First-principles data

compound & symmetry & case & experimental value & method & remark & result \\
\hline
MoNb$_2$TaAs$_4$ & Pmm2 & - & - & r²SCAN & doubtful: the average over energy may be far from the value at the Fermi level itself, and can even change the other way & DOS near E$_F$ (about ±0.2 eV) 0.349 states/eV per atom \\
Ti6Bi2O & C2/m & - & - & GGA-PBEsol & - & DOS near E$_F$ (about ±0.2 eV) 0.886 states/eV per atom; arithmetic mean of the Voigt and Reuss shear moduli 37.84 GPa; E$_{Hill}$ 102.7 GPa; Voigt-Reuss-Hill Poisson ratio ν$_{VRH}$ 0.357; longitudinal wave speed c$_L$ in a polycrystal 4.651 km s⁻¹; transverse acoustic velocity v$_T$ in polycrystalline form 2.192 km s⁻¹ \\
BeSnPBi & Cc & - & - & GGA-PBEsol & - & DOS near E$_F$ (about ±0.2 eV) 0.049 states/eV per atom; arithmetic mean of the Voigt and Reuss shear moduli 34.12 GPa; E$_{Hill}$ 85.73 GPa; Voigt-Reuss-Hill Poisson ratio ν$_{VRH}$ 0.256; longitudinal wave speed c$_L$ in a polycrystal 4.064 km s⁻¹; transverse acoustic velocity v$_T$ in polycrystalline form 2.326 km s⁻¹ \\
CdAu$_6$Mn & C2/m & - & - & r²SCAN & - & DOS near E$_F$ (about ±0.2 eV) 0.324 states/eV per atom; near-E$_F$ spin polarization -16.57 %; largest on-site spin moment 4.223 μB \\
InAu$_2$Pd & P3m1 & -2.25% strain along [11$\bar{2}$0], no Poisson relaxation & - & GGA-PBEsol & - & DOS near E$_F$ (about ±0.2 eV) 0.343 states/eV per atom; Fermi velocity averaged over the Fermi surface 7.667 10⁵ m/s; energy difference ΔE with respect to the unstrained lattice 3.688 meV/atom; σ$_{uniaxial}$ (tensile > 0) -3.016 GPa \\
CaSrN$_4$ & C2 & at p = 6 GPa & - & GGA-PBEsol & - & DOS near E$_F$ (about ±0.2 eV) 0.396 states/eV per atom \\
Co$_4$ReTi & F$\bar{4}$3m & - & - & TPSS & - & DOS near E$_F$ (about ±0.2 eV) 1.307 states/eV per atom; near-E$_F$ spin polarization -31.29 %; largest on-site spin moment 1.344 μB \\
LaCoPtSi2 & P4/nmm & spins ferromagnetic & - & r²SCAN & - & DOS near E$_F$ (about ±0.2 eV) 0.506 states/eV per atom; near-E$_F$ spin polarization 2.08 %; largest on-site spin moment 0.832 μB \\
GeTe$_3$ & P4/mmm & - & - & HSE & doubtful & DOS near E$_F$ (about ±0.2 eV) 0.296 states/eV per atom; Fermi velocity averaged over the Fermi surface 14.62 10⁵ m/s \\
Tm$_{3}$PbB & Pm-3m & - & - & MVS & - & DOS near E$_F$ (about ±0.2 eV) 1.907 states/eV per atom; near-E$_F$ spin polarization -88.70 %; largest on-site spin moment 2.559 μB \\
L10 iron platinum & - & - & ordered moment = 2.8 μB (for Fe, by neutron diffraction, on a bulk sample) & SCAN+rVV10 & - & DOS near E$_F$ (about ±0.2 eV) 0.581 states/eV per atom; Fermi velocity averaged over the Fermi surface 5.662 10⁵ m/s; near-E$_F$ spin polarization -50.68 %; largest on-site spin moment 3.209 μB \\
V$_2$Mo$_2$C$_3$ & R3m & at p = 16 GPa & - & GGA-PBEsol & - & DOS near E$_F$ (about ±0.2 eV) 0.544 states/eV per atom \\